compound, symmetry, case, functional, remark, result, experimental value
chalcopyrite CuBS2, -, "substitutional antimony on the boron site, 1 out of 8", r²SCAN, -, calculated widest gap near the Fermi level 1.112 eV; calculated gap between filled and empty levels 1.112 eV, "CuBS2 (I-42d): optical gap = 3.61 eV (at an unstated temperature, by diffuse reflectance, on a powder)"
Ta2Ru3Rh3, Pm, -, r²SCAN, -, density of states within about 0.4 eV of the Fermi level 0.866 states/eV per atom; energy of mixing from TaRh3 and TaRu3 in the P63/mmc structure -6.367 meV/atom, -
fcc iron, "Fm-3m, No. 225", "substitutional cadmium dopant, 1 out of 27", HSE06, -, density of states within about 0.4 eV of the Fermi level 0.551 states/eV per atom; spin polarisation near the Fermi level -53.35 %; net spin moment of the cell 77.52 μB; largest spin moment on one atom 3.142 μB, -
MgYNi2Ga2, "P-3m1, No. 164", "(10-10)-oriented surface, film thickness 10.8 Å", r²SCAN, -, surface energy 1.84 J/m², -
NaLiSeO4, "I-4, No. 82", -, r²SCAN, -, mean electron effective mass 0.66 electron masses, -
LiZnCl3, "Cmc2_1, No. 36", -, GLLB-SC, -, mean electron effective mass 0.55 electron masses, -
Hf2CoNiGe4, "Pm, No. 6", -, HSE06, -, density of states within about 0.4 eV of the Fermi level 0.312 states/eV per atom, -
CaAu2Al, "Pnma, No. 62", -, r2SCAN+SOC, -, density of states within about 0.4 eV of the Fermi level 0.324 states/eV per atom, -
PtIn4, P4/nbm, "(101) surface, 8.5 Å film", PBEsol, -, density of states within about 0.2 eV of the Fermi level 0.504 states/eV per atom, -
LuAl3C3, "P6_3/mmc, No. 194", "neutral lutetium monovacancy, 56-atom simulation cell", r²SCAN, -, mean outward shift of the defect site's first shell of neighbours 0.109 Å; largest shift of a host atom 0.291 Å, -
NaLi2CrO4, "I-42m, No. 121", "substitutional strontium on the sodium site, 1 out of 4", r²SCAN, -, lattice constant a 5.101 Å; lattice constant c 6.919 Å; mean distance from the doped site to its 4 nearest neighbours 2.444 Å; change in volume per atom 0.422 %, -
ZnBi2O4, "C2/m, No. 12", -, PBEsol, -, transverse speed of sound in a polycrystal 1.859 km/s; elastic Debye temperature 251.5 K, -
Ti2FePt, "P4/mmm, No. 123", "substitutional tantalum on the titanium site, 1 out of 16", SevenNet-l3i5 (machine-learned potential), -, substitution energy 0.57 eV, -
AuAg2In, "P-3m1, No. 164", "neutral gold monovacancy, pure-element reservoirs, 36-atom supercell", PET-OMAD-S (machine-learned potential), -, formation energy 1.00 eV, -
Ca4Cu3AgTe4F4, I-42m, -, SOGGA11-X, doubtful: it includes the strain energy of another functional's geometry, energy of mixing from CaCuTeF and CaAgTeF in the P4/nmm structure 10.15 meV/atom, -
Pd3CuSe6, "R3, No. 146", "substitutional nickel on the palladium site (site 1 of 3), 1 out of 12", r²SCAN, -, substitution energy 0.07 eV, -
LaAg2Zn2, "I4/mmm, No. 139", "(100)-oriented surface, film thickness 4.3 Å", r²SCAN, -, surface energy 1.00 J/m², -
In3Ga3P4As2, "Pmm2, No. 25", "neutral arsenic monovacancy (next to 2 Ga and 2 In), 24-atom simulation cell", PBEsol, doubtful, net spin moment of the cell 0.469 μB; largest spin moment on one atom 0.042 μB, -
CaP2O4H4, "C2/c, No. 15", "neutral hydrogen monovacancy (site 1 of 2), pure-element reservoirs, 66-atom supercell", rVV10, -, formation energy 1.45 eV, -
Au3Ag, "I4/mmm, No. 139", -, r²SCAN, -, lattice constant a 4.111 Å; lattice constant c 8.265 Å; density 16.62 g/cm³; mean distance to the nearest neighbour 2.907 Å; shortest distance between two atoms 2.907 Å, -
Ru2PtCuAl2, "P4/mmm, No. 123", "(110)-oriented surface, film thickness 4.3 Å", PBEsol, doubtful, density of states within about 0.2 eV of the Fermi level 0.788 states/eV per atom, -
Mg6InAl, P4/mmm, "Ag substituting for Mg (next to 2 Al, 2 In and 8 Mg), 8.33% Ag", r²SCAN, -, density of states within about 0.4 eV of the Fermi level 0.403 states/eV per atom, -
NaPbIrH6, "F-43m, No. 216", "substitutional platinum on the iridium site, 1 out of 4", HSE06, doubtful: it includes the strain energy of another functional's geometry, substitution energy 1.70 eV, -
ZrPd2Al5, -, "(100)-oriented film, film thickness ~10 Å, plane indexed on the ordered lattice", WC, -, work function 4.29 eV, -